{"formula": "InMg4Y5", "sg": "P4/mmm", "xc": "DFT-r2SCAN", "V/N [Å3/atom]": 27.4}
{"formula": "MgFeO5P", "sg": "Cc", "xc": "r²SCAN+U", "V/N [Å3/atom]": 11.0}
{"formula": "Cu2Y", "sg": "Imma", "experiment": "volume = 18.07 Å³/atom (diffraction)", "xc": "DFT-r2SCAN", "V/N [Å3/atom]": 17.6}
{"formula": "MgSrAsH", "sg": "P4/nmm", "xc": "DFT-r2SCAN", "V/N [Å3/atom]": 20.6}
{"formula": "AuPd5Mn4", "sg": "C2/m", "xc": "DFT-r2SCAN", "V/N [Å3/atom]": 15.1}
{"formula": "Ca2Cs2Si3O9", "sg": "Pc", "xc": "DFT-r2SCAN", "V/N [Å3/atom]": 16.7}
{"formula": "Sr2MgAsP", "sg": "Cmc21", "xc": "r²SCAN+rVV10", "V/N [Å3/atom]": 27.5}
{"formula": "SnKI2Br", "sg": "P21/m", "xc": "r²SCAN+rVV10", "V/N [Å3/atom]": 41.1}